With DFT-r2SCAN, we obtain for Bi2Ti3ScP2 (P3m1, #156) (ordered, space group P3m1, 26% unlike pairs) a density of 7.059 g/cm³, a ⟨dNN⟩ of 2.593 Å, a length of lattice vector a of 3.713 Å and a lattice constant c of 26.34 Å.
With r2SCAN+rVV10, we obtain for Ni2AuCuSn4 (P-3m1) an electronic density of states near the Fermi level (within about 0.2 eV) of 0.395 states/eV per atom.
With DFT-PBEsol, we obtain for W2CoAl3 (R-3m) a cell volume per atom of 13 Å^3/atom.
Calculations on MgTe (Fm-3m, #225) (+1% [001] uniaxial strain) with DFT-HSE06 yield a strong-absorption edge at α = 10 × 10⁴ cm⁻¹ of 3.141 eV, a 589 nm reflectivity of 25.14 %, a refractive index n (λ = 589 nm) of 3.011, a k at 589 nm of 0.000, a refractive index n (λ = 193 nm) of 2.003 and a k at 193 nm of 2.709.
Calculations on BiInAu3 (P3m1, #156) (+3% equibiaxial strain in (0001), other strain components zero) with DFT-PBEsol yield a computed band gap of 0.0 eV.
In experiments on Cr0.25Pt0.75 (Pm-3m), the saturation moment per atom is 0.63 μB (spontaneous magnetization). Calculations on CrPt3 (Pmmn) with DFT-r2SCAN (remark: not the ground state) yield a magnetic moment of 0.6 μB/atom.
With rSCAN, we obtain for PbV2 (I4/mmm, #139) a cell volume per atom of 17 Å^3/atom.
With DFT-r2SCAN, we obtain for Hg5Cu4Mn (P4/mmm, #123) a computed band gap of 0.0 eV.
Calculations on Na3AsS4 (Pmn21, #31) with TASK (remark: doubtful) yield a hole eff. mass (directional harmonic avg.) of 3.282 mₑ.
Calculations on InWO4 (Cmmm, #65) (+2% [010] uniaxial strain) with DFT-PBEsol yield a computed band gap of 0.0 eV.
Calculations on Al3Ir6Y2B (P-6m2, #187) with DFT-r2SCAN yield an electronic density of states near the Fermi level (within about 0.4 eV) of 0.455 states/eV per atom.
With DFT-r2SCAN, we obtain for MgCo3V4O12 (Im-3) a density of 5.124 g/cm³, a ⟨dNN⟩ of 1.962 Å, a length of lattice vector a of 7.287 Å and a ⟨dNN⟩ (Mg site, 12-fold coordination) of 2.557 Å.
Calculations on CoUBa2O6 (Fm-3m, #225) with DFT-r2SCAN yield a largest atomic spin magnetic moment of 2.568 μ_B.
With N12, we obtain for Pb3Sn3S2Te4 (Pm, #6) (-1% [100] uniaxial strain) a cell volume per atom of 31 Å^3/atom.
Calculations on D019 InNi3 (external pressure of 4 GPa) with DFT-PBEsol yield a cell volume per atom of 12 Å^3/atom.
With OFR2, we obtain for GaMnVC (P63mc, #186) (remark: doubtful: it includes the strain energy of another functional's geometry) an E_form of -0.4 eV/atom.
Calculations on Ga2BN2Sb (P3m1, #156) with DFT-HSE06 yield an electronic density of states near the Fermi level (within about 0.4 eV) of 0.085 states/eV per atom.
Calculations on CrPt3Te8 (C2/m) with HSE12s yield a largest atomic spin magnetic moment of 3.367 μ_B.
Calculations on AlSe (Fm-3m, #225) with SCAN+rVV10 yield a computed band gap of 0.0 eV.
With r2SCAN+rVV10, we obtain for Pt2VSSe5 (P3m1, #156) an elastic stiffness constant C44 of 13.67 GPa and a largest atomic spin magnetic moment of 1.616 μ_B.
With PET-OMat-S (machine-learned potential), we obtain for NaAg2PS4 (I-42m) a Hill shear modulus of 15.79 GPa, an E_Hill of 42.05 GPa, an elastic stiffness constant C11 of 65.37 GPa, an elastic stiffness constant C12 of 34.54 GPa, an elastic stiffness constant C13 of 32.91 GPa and an elastic stiffness constant C33 of 48.08 GPa.
Calculations on Fe3PtPdNi7 (Pmmm) with DFT-r2SCAN yield a magnetic moment of 1.3 μB/atom.
With PET-OMat-S (machine-learned potential), we obtain for Tl3Ti2 (Fdd2, #43) a Hill shear modulus of 23.08 GPa, an E_Hill of 61.84 GPa, a VRH Poisson's ratio of 0.340, an isotropic aggregate VP of 2.986 km s⁻¹, a vt (polycrystal) of 1.472 km s⁻¹ and a θD^el of 175.3 K.
With PET-OMat-S (machine-learned potential), we obtain for HoNaO2 (C2/m, #12) (ordered, space group P2/m, 50% unlike pairs) a cell volume per atom of 14 Å^3/atom.
Calculations on CaB4O7 (Cmcm, #63) ((001) in-plane biaxial strain of +1.2%) with DD-r2SCANH yield a computed direct band gap of 10.57 eV.
With SevenNet-l3i5 (machine-learned potential), we obtain for Ni4ZrS4 (I-42m, #121) (remark: without LO-TO splitting) a highest-frequency Γ mode without LO–TO splitting of 400 cm⁻¹.
With TM, we obtain for Sn2NbSe2S4 (C2/m, #12) (+1.5% equibiaxial strain in (001), other strain components zero) an electronic density of states near the Fermi level (within about 0.2 eV) of 0.273 states/eV per atom.
Calculations on ZrS2 (P63mc, #186) ((0001) in-plane biaxial strain of -1%) with DSH yield a computed direct band gap of 2.715 eV.
With DFT-r2SCAN, we obtain for matlockite-type GdOCl (-1.5% [001] uniaxial strain) a magnetic moment of 2.3 μB/atom.
Calculations on Cd3SnSe4 (I4/mmm, #139) with DFT-r2SCAN yield a cell volume per atom of 24 Å^3/atom.
Calculations on GeCl3 (R-3, #148) (external pressure of 4 GPa) with evGW0@r2SCAN (remark: doubtful: the result may owe much to the strain of another method's geometry) yield a 589 nm reflectivity of 8.133 %, a refractive index n (λ = 589 nm) of 1.798, a refractive index n (λ = 193 nm) of 2.149 and a k at 193 nm of 0.000.
Calculations on Sr2PdCd (P4/mmm) with vdW-DF2 yield an E_form of -0.7 eV/atom.